Simulation summary

In experiments on CoB (Pnma), the volume is 7.86 Å³/atom (diffraction). CoB (space group Pnma) was studied in PET-OMat-S (machine-learned potential), where its atomic volume equals 7.8 Å^3/atom.